formula & space group & system & method & calculated electronic band gap [eV] & observed \\
\hline
Bi2Si2O7 & C2/m & under an applied pressure of 12 GPa & r2SCAN+D3(BJ) & 3.5 & - \\
BaBSe3 & P1 & fixed BaBS3 cell & DFT-HSE06 & 1.7 & - \\
Au2HgSiS2Se2 & C2 & - & DFT-HSE06 & 2.3 & - \\
Ga3B2As5 & I-4m2 & fixed Al3B2As5 cell & DFT-HSE06 & 1.0 & - \\
4H-tin disulfide & P63mc & under uniaxial strain of -3.6% in the [11-20] direction, other dimensions fixed & HSE06+D3(BJ) & 1.9 & unstrained SnS2 (4-layer polytype, P63mc): band gap = 2.22 eV (optical absorption) \\
antimony pentoxide (Sb2O5) & Fdd2 & under biaxial strain of +2% in the (001) plane & DFT-HSE06 & 2.5 & Sb2O5 (phase not stated): band gap = 3.0 eV (anodic passive film on the metal) \\
RuRhPtAl3 & Amm2 & under biaxial strain of -1.5% in the (001) plane & vdW-DF-cx & 0.0 & - \\
Ba3Bi2 & R-3 & - & DFT-HSE06 & 0.3 & - \\